First-principles data

Within SevenNet-l3i5 (machine-learned potential), PtPd₃Cu₃ in R-3, #148 is found to have a bulk modulus K of 185 GPa.
Ca4MgCdP2As2 in Cm was studied in r²SCAN, where its average nearest-neighbor distance around Mg (CN = 4) equals 2.628 Å and its average nearest-neighbor distance around Cd (CN = 4) equals 2.682 Å.
Within GGA-PBEsol, the Zr₂IrZn(010) surface in P2₁/m, #11 (8.6 Å film) is found to have a work function φ of 4.0 eV.
Within SevenNet-l3i5 (machine-learned potential), Ba₄LaO₅ in I4, #79 is found to have a bulk modulus K of 56 GPa.
Ta₂Mo₄B₃C in Amm2, #38 was studied in rSCAN (remark: doubtful: it includes the strain energy of another functional's geometry), where its enthalpy of formation equals -0.3 eV atom⁻¹.
The (110) surface of Hf3Fe2Cu in P4/mmm (6.6 Å film) was studied in GGA-PBEsol, where its surface energy per unit area equals 2.1 J/m^2.
Within r²SCAN, the CaPtAl(010) surface in Pbcm, #57 (11.3 Å film) (remark: doubtful) is found to have a density of states N(E) averaged over approximately EF ± 0.2 eV of 0.438 states/eV per atom.
Ca₂RhIn₃ in P6₃/mmc, #194 was studied in r²SCAN, where its average volume per atom equals 23 Å³/atom.
Within mBEEF, Br substituting for O in ZnAl2O4 spinel in Fd-3m (1 in 16) (remark: doubtful: it includes the strain energy of another functional's geometry) is found to have a substitution energy E_sub of 8.2 eV.
TaVCrC2 in R3m was studied in optPBE-vdW (remark: doubtful: it includes the strain energy of another functional's geometry), where its enthalpy of formation equals -0.4 eV atom⁻¹.
The point defect Pt_{Cu} in rhombohedral beta-CuCNS (1 in 8) was studied in PET-OMat-S (machine-learned potential), where its substitution energy E_sub equals 1.7 eV.
Cs₄Na₄Tl₄BiSb₃ in R3m, #160 was studied in HSE06 (remark: doubtful: the result may have an error that comes from the set-up or the analysis), where its electron effective mass m* equals 0.33 m0.
Within HSE06, Si substituting for Tl in AuTlS2 in P4/mbm (1 in 8) (remark: doubtful: it includes the strain energy of another functional's geometry) is found to have a substitution energy E_sub of 3.6 eV.
Within MACE-MPA-0 (machine-learned potential), the neutral point defect Sc_{Y} in YScIn₂N₄ in Cmmm, #65 (32-atom cell, from the pure elements) is found to have an energy of formation of -0.2 eV.
A sheet of 4H-silver iodide in P6₃mc, #186 (1 layer) was studied in HSE06+D3, where its ionization potential (IP) equals 6.4 eV.
Within MEAM (force field), the (001) surface of Pt2Cu in I4/mmm (16.7 Å film) is found to have a surface energy per unit area of 2.1 J/m^2.
Within BEEF-vdW, Pb₃CdSeTe₃ in Cm, #8 is found to have a hole effective mass (harmonic mean over directions) of 0.286 m0.
Within r²SCAN, Sr2Mg6Sn3 in P-62m is found to have a density of states N(E) averaged over approximately EF ± 0.4 eV of 0.293 states/eV per atom.
Ni substituting for In in wurtzite InP in P63mc (1 in 18) was studied in HSE06, where its calculated maximum gap around the Fermi energy equals 0.440 eV and its calculated E_LUMO − E_HOMO equals 0.243 eV. As measured, InP (P63mc) has a band gap of 1.42 eV (nanostructure, 300 K, photoluminescence).
The neutral point defect V_{Y} in SrCa₂YSe₄ in P2/m, #10 (32-atom cell, from the pure elements) was studied in r²SCAN, where its energy of formation equals 1.1 eV.
Within LDA, CaNi₂Ga in C2/m, #12 is found to have a density of states N(E) averaged over approximately EF ± 0.4 eV of 0.531 states/eV per atom.
Within GGA-PBEsol, the neutral point defect V_{Cu} (site 6 of 7) in MnCu₁₄Zn in Amm2, #38 (48-atom cell) is found to have a density of states N(E) averaged over approximately EF ± 0.4 eV of 0.418 states/eV per atom, a spin polarization near the Fermi level of -27.31 %, a total magnetization of the cell of 11.56 Bohr magnetons and a maximum spin magnetic moment on a single atom of 3.487 Bohr magnetons.
A (10-10) film of Ba₅Ca (about 13 Å thick ({11-20} on the underlying hexagonal axes), with Mg for the outermost Ba) was studied in r²SCAN, where its density of states N(E) averaged over approximately EF ± 0.2 eV equals 0.987 states/eV per atom.
Within rev-vdW-DF2, the neutral point defect Csᵢ in CsKCdSn in Amm2, #38 (32-atom cell, from the pure elements) (remark: doubtful: it includes the strain energy of another functional's geometry) is found to have an energy of formation of 0.5 eV.